formula, space group, case, method, remark, result, measured
ZnO, -, "uniaxial ε_[11-20] = +2%, ε_⊥ = 0", hybrid DFT (HSE06), -, calculated lowest direct bandgap 2.457 eV; strain energy per atom 3.111 meV per atom; uniaxial stress σ (positive in tension) 4.143 GPa, "unstrained ZnO (wurtzite, P63mc): band gap = 3.2 eV"
Al2B3P4Sb, R3m, -, hybrid DFT (HSE06), -, calculated lowest direct bandgap 1.777 eV; direction-averaged hole mass m_h (harmonic mean) 0.337 m_0, -
BePbPAs, I212121, -, hybrid DFT (HSE06), -, calculated lowest direct bandgap 0.578 eV, -
Al2PSb, P3m1, -, hybrid DFT (HSE06), -, calculated lowest direct bandgap 0.933 eV, -
CaRuO4, I41/a, +1% biaxial strain in the (001) plane, optB88-vdW, doubtful: the gap is so narrow that the bands may be crossed or inverted, calculated lowest direct bandgap 0.293 eV, -
InAl3N4, P3m1, "biaxial ε_∥ = +0.8%, (0001) plane", TASK, -, calculated lowest direct bandgap 2.429 eV, -
Cu2CdGeS2Te2, Fmm2, -, GW (G0W0 from HSE06), -, calculated lowest direct bandgap 0.774 eV, -
Al2GaP3, R3, -, LC-ωPBE, -, calculated lowest direct bandgap 7.443 eV, -
2H β-CuCNS, -, -, HSE03, -, calculated lowest direct bandgap 3.424 eV, "CuCNS (rhombohedral beta-CuCNS, R3m): smallest direct gap = 3.84 eV (film, UV-vis absorption)"
KHI2, I4/mcm, "biaxial ε_∥ = +1.5%, (001) plane", DD-r²SCANH, -, calculated lowest direct bandgap 6.027 eV, -
Mg5ZnO6, P4/mmm, -, RS-DDH, -, calculated lowest direct bandgap 6.588 eV, -
Cs2LiGaCl6, Fm-3m, at p = 1 GPa, HSE12s, -, calculated lowest direct bandgap 4.276 eV, -